r2SCAN predicts that GaNbO3 (P21/m) has a mean atomic volume of 16.3 A^3/atom.
r2SCAN predicts that VLuO3 perovskite has a largest atom-resolved magnetic moment of 1.50 μB, a saturation magnetisation μ_0M_s of 0.43 T and an energy of the lowest non-ferromagnetic order relative to the ferromagnetic state of 7 meV per magnetic atom. Experimentally, VLuO3 (Pnma) has an ordered moment of 1.2 μB (single crystal, for V, single-crystal neutron diffraction and spherical neutron polarimetry).
r2SCAN+rVV10 predicts that Hf2PNS (P-3m1, trigonal) has a net magnetization of 0.00 μB/atom.
r2SCAN gives ordered Zr0.5Ti1.5Mn3Si(01-12) (P3m1, trigonal) an E_surf of 2.13 J m-2.